crystal & symmetry & experimental value & functional & volume [Å³/atom] \\
\hline
orthorhombic MnN$_5$Nb$_4$ & Pmm2, no. 25 & - & r²SCAN & 10.6 \\
rhombohedral BCrS$_3$ & R$\bar{3}$c, no. 167 & - & r²SCAN & 16.2 \\
zinc blende AlP & F$\bar{4}$3m, no. 216 & - & HSEsol & 20.3 \\
hexagonal BiRbSr & P$\bar{6}$m2, no. 187 & - & r²SCAN & 52.1 \\
rhombohedral CrLu$_3$Mg$_2$S$_8$ & R$\bar{3}$m, no. 166 & - & r²SCAN & 22.3 \\
sulvanite Cu$_3$NbTe$_4$ & - & - & r2SCAN+D4 & 25.9 \\
monoclinic Mg$_3$NaO$_4$Rb & Cm, no. 8 & - & r²SCAN & 13.8 \\
hexagonal BaCa$_3$ & P6$_3$/mmc, no. 194 & - & r²SCAN & 48.6 \\
cubic GdPt$_5$ & F$\bar{4}$3m, no. 216 & - & GGA-PBE & 17.9 \\
tetragonal IOPr & P4/nmm, no. 129 & volume = 25.49 Å³/atom (diffraction) & rev-vdW-DF2 & 25.8 \\
orthorhombic GeRuTb & Pnma, no. 62 & - & GGA-PBE & 19.0 \\
rhombohedral AsFe$_2$KO$_5$ & R3, no. 146 & - & r²SCAN & 14.2 \\
tetragonal CsO$_2$Ti & I$\bar{4}$2d, no. 122 & - & r2SCAN+U & 19.1 \\
monoclinic C$_4$K$_3$Pd$_2$Rb & Pm, no. 6 & - & r2SCAN+rVV10 & 24.1 \\
trigonal BiMgMnO$_6$Rb & P312, no. 149 & - & r2SCAN+rVV10 & 16.1 \\
tetragonal Al$_2$Co$_5$Mn$_3$ & I4/m, no. 87 & - & r²SCAN & 11.3 \\
monoclinic Mn$_2$O$_7$V$_2$ & C2/m, no. 12 & - & r²SCAN & 22.4 \\
monoclinic ISbTe & C2/m, no. 12 & volume = 34.63 Å³/atom (diffraction) & r2SCANh & 37.7 \\
orthorhombic BaBrI & Pnma, no. 62 & - & HSE06 & 37.9 \\
cubic F$_6$K$_2$NiPd & Fm$\bar{3}$m, no. 225 & - & GGA-PBE & 14.7 \\
BeGa2S4 & I-4 & - & HSEsol & 18.7 \\
orthorhombic BaH$_6$PdSr & Aea2, no. 41 & - & r²SCAN & 13.1 \\
tetragonal AsPaSb & P4/nmm, no. 129 & - & r²SCAN & 24.9 \\
tetragonal K$_2$Ba(OH)$_2$S·6H$_2$O & P4mm, no. 99 & - & r2SCAN+rVV10 & 9.8 \\
monoclinic BiBr$_2$SeTl & P2$_1$/m, no. 11 & - & rev-vdW-DF2 & 33.7 \\
trigonal CsKO$_4$Ru & P$\bar{3}$m1, no. 164 & - & r²SCAN & 20.2 \\
monoclinic FeMnNa$_2$O$_4$ & P2/m, no. 10 & - & r2SCAN+U & 10.7 \\
FeScAs2O8 & P2/m & - & r2SCAN+U & 10.2 \\
monoclinic CoRbS$_2$ & C2/c, no. 15 & - & r²SCAN & 26.2 \\
BePdF6 & C2 & - & r²SCAN & 13.7 \\
quadruple perovskite Cu$_3$Fe$_4$NdO$_{12}$ & - & volume = 9.92 Å³/atom (300 K, diffraction) & r2SCAN+U & 10.1 \\
monoclinic AsKSSe & Cc, no. 9 & - & rev-vdW-DF2 & 29.5 \\